{"compound": "Ta7Co", "space_group": "I4/mmm", "method": "HSE06", "density of states within about 0.2 eV of the Fermi energy [states/eV per atom]": 0.640, "spin polarization near EF [%]": -9.02, "largest atomic spin magnetic moment [μ_B]": 1.821}
{"compound": "Ga₂S₂Te", "space_group": "No. 71", "method": "LDA", "density of states within about 0.2 eV of the Fermi energy [states/eV per atom]": 0.251}
{"compound": "ZnCd₂Sb₂", "space_group": "No. 156", "method": "HSE06", "density of states within about 0.2 eV of the Fermi energy [states/eV per atom]": 0.208}
{"compound": "Ti₂YN₃", "space_group": "No. 139", "system": "lattice fixed to that of YZr₂N₃", "method": "AM05", "density of states within about 0.2 eV of the Fermi energy [states/eV per atom]": 0.460}
{"compound": "MoPt2", "space_group": "Immm", "system": "+2% biaxial strain in the (010) plane, other dimensions held", "method": "HSE06", "density of states within about 0.2 eV of the Fermi energy [states/eV per atom]": 0.504, "Fermi-surface average of vF [10⁵ m/s]": 6.155, "strain energy [meV/atom]": 23.25, "average in-plane normal stress (+ tensile, − compressive) [GPa]": 11.88}
{"compound": "Pd7Ni3", "space_group": "C2/m", "method": "LDA", "density of states within about 0.2 eV of the Fermi energy [states/eV per atom]": 1.727, "spin polarization near EF [%]": -62.30, "largest atomic spin magnetic moment [μ_B]": 0.850}
{"compound": "RbCo2Se2", "space_group": "I4/mmm", "method": "HSE06", "density of states within about 0.2 eV of the Fermi energy [states/eV per atom]": 0.260, "spin polarization near EF [%]": -38.80, "largest atomic spin magnetic moment [μ_B]": 2.263, "measured": "ordered moment 0.59 μB (single crystal, for Co, SQUID-VSM magnetisation)"}
{"compound": "khatyrkite (CuAl₂)", "method": "LDA", "density of states within about 0.2 eV of the Fermi energy [states/eV per atom]": 0.336}
{"compound": "CoV₅", "space_group": "No. 65", "system": "ε_biax = +0.75% in the (001) plane", "method": "r2SCAN", "density of states within about 0.2 eV of the Fermi energy [states/eV per atom]": 0.879, "strain energy [meV/atom]": 0.935, "average in-plane normal stress (+ tensile, − compressive) [GPa]": 1.703}
{"compound": "Pt₃CaSi₂", "space_group": "No. 191", "method": "BLYP", "density of states within about 0.2 eV of the Fermi energy [states/eV per atom]": 0.596, "G_VRH [GPa]": 23.50, "Young's modulus (Voigt–Reuss–Hill average) [GPa]": 66.25, "C11 [GPa]": 128.8, "C12 [GPa]": 104.9, "C13 [GPa]": 109.4}
{"compound": "Y₄Sb₃S", "space_group": "No. 25", "method": "rMGGAC", "density of states within about 0.2 eV of the Fermi energy [states/eV per atom]": 0.341}
{"compound": "MgCu4P2", "space_group": "R-3m", "method": "BEEF-vdW", "density of states within about 0.2 eV of the Fermi energy [states/eV per atom]": 0.148}
{"compound": "Ti3Cu2In3", "space_group": "P-62m", "system": "+1.6% biaxial strain in the (0001) plane, other dimensions held", "method": "TM", "density of states within about 0.2 eV of the Fermi energy [states/eV per atom]": 0.740, "spin polarization near EF [%]": -37.87, "largest atomic spin magnetic moment [μ_B]": 0.178}
{"compound": "Cr₃Nb₂N₅", "space_group": "No. 187", "method": "LDA", "density of states within about 0.2 eV of the Fermi energy [states/eV per atom]": 0.697}
{"compound": "Ir3CuAl3", "space_group": "R3m", "system": "on the lattice of Ni3CuAl3", "method": "PBEsol", "density of states within about 0.2 eV of the Fermi energy [states/eV per atom]": 0.555}
{"compound": "InCo₂Fe₂", "space_group": "No. 166", "method": "PBEsol", "density of states within about 0.2 eV of the Fermi energy [states/eV per atom]": 0.618, "spin polarization near EF [%]": -34.30, "largest atomic spin magnetic moment [μ_B]": 2.564, "MCA energy (positive for easy-axis anisotropy) [meV/atom]": 0.143, "MCA energy density (+ easy axis, − easy plane) [MJ/m³]": 1.834, "local orbital moment on the most magnetic species [μ_B]": 0.060}
{"compound": "V₃TaHf₂C₄", "space_group": "No. 164", "method": "mBEEF", "density of states within about 0.2 eV of the Fermi energy [states/eV per atom]": 0.430, "spin polarization near EF [%]": 29.33, "largest atomic spin magnetic moment [μ_B]": 1.360}
{"compound": "Cu₂SrGeSb₂", "space_group": "No. 164", "system": "ε_biax = +2% in the (0001) plane", "method": "WC", "density of states within about 0.2 eV of the Fermi energy [states/eV per atom]": 0.147}
{"compound": "Sn₃Ga₂Cd₂", "space_group": "No. 2", "method": "vdW-DF-C09", "density of states within about 0.2 eV of the Fermi energy [states/eV per atom]": 0.385}
{"compound": "InFe₄Ti", "space_group": "No. 216", "system": "+2.4% (111) biaxial strain, out-of-plane dimension fixed", "method": "PBEsol", "remark": "doubtful", "density of states within about 0.2 eV of the Fermi energy [states/eV per atom]": 0.691, "spin polarization near EF [%]": 9.32, "largest atomic spin magnetic moment [μ_B]": 1.838, "MCA energy (positive for easy-axis anisotropy) [meV/atom]": 0.001, "MCA energy density (+ easy axis, − easy plane) [MJ/m³]": 0.013, "local orbital moment on the most magnetic species [μ_B]": 0.047}
{"compound": "Ir₂UGe₂", "space_group": "No. 139", "system": "+3% (001) biaxial strain, out-of-plane dimension fixed", "method": "v2-sregTM", "remark": "not the ground state", "density of states within about 0.2 eV of the Fermi energy [states/eV per atom]": 1.616, "spin polarization near EF [%]": 74.48, "largest atomic spin magnetic moment [μ_B]": 2.322}
{"compound": "Cd2LuPt", "space_group": "Cmcm", "method": "optB88-vdW", "density of states within about 0.2 eV of the Fermi energy [states/eV per atom]": 0.446}
{"compound": "Mn2SiGe", "space_group": "P21", "system": "+1.6% biaxial strain in the (001) plane, other dimensions held", "method": "HSE06", "density of states within about 0.2 eV of the Fermi energy [states/eV per atom]": 0.310, "spin polarization near EF [%]": -19.87, "largest atomic spin magnetic moment [μ_B]": 2.917}
{"compound": "CaInSn", "space_group": "P63/mmc", "system": "at 1.5 GPa", "method": "LDA", "density of states within about 0.2 eV of the Fermi energy [states/eV per atom]": 0.346}